Calculated properties

RaMgPH [P3m1] by mTASK -> calculated bandgap energy 3.72 eV
wurtzite-stannite Cu2CdSiSe4 by LDA+U -> calculated bandgap energy 0.62 eV
Ga2Al5P4Sb3 [R3m], biaxial ε_∥ = +1.5%, (11-20) plane by PBE0+SOC -> calculated bandgap energy 0.88 eV
KBiS2 [R3m] by optB88-vdW -> calculated bandgap energy 1.37 eV [lab value: KBiS2 (R-3m): band gap = 1.55 eV (powder, diffuse reflectance)]
CuAlTe2 [Pm], at 0.5 GPa by DD-r²SCANH -> calculated bandgap energy 1.34 eV [lab value: CuAlTe2 (I-42d) at ambient pressure: band gap = 2.06 eV (approximate)]
MgZn2C3N6 [C2/m] by evGW@r²SCAN -> calculated bandgap energy 5.15 eV
KInI2 [R3m] by WC -> calculated bandgap energy 2.24 eV
MgTi2Rh [P4mm], at 6 GPa by HSE06 -> calculated bandgap energy 0.00 eV
KGaSnS4 [I-4], -1.5% biaxial strain in the (001) plane by CAM-B3LYP -> calculated bandgap energy 6.32 eV [lab value: unstrained KGaSnS4 (cubic, Pa-3): band gap = 2.1 eV]
Zr3S4Te2 [P3m1] by HSE06+D3(BJ) -> calculated bandgap energy 0.00 eV
stannite-type Cu2HgGeTe4 by HSE06 -> calculated bandgap energy 0.36 eV
Hf3Rh2Cu [P4/mmm] by LDA (VWN) -> calculated bandgap energy 0.00 eV
BaGeAs2O8 [C2/m], biaxial ε_∥ = +0.5%, (001) plane by LDA -> calculated bandgap energy 3.06 eV
InGaS2 [Cm], on the lattice of InGaSe2 by HSEsol -> calculated bandgap energy 1.97 eV
PdTeO3 [P21/m] by mBJ -> calculated bandgap energy 1.09 eV
HgP2 [Pna21], +0.75% uniaxial strain along [001] by DD-PBE0+SOC -> calculated bandgap energy 1.62 eV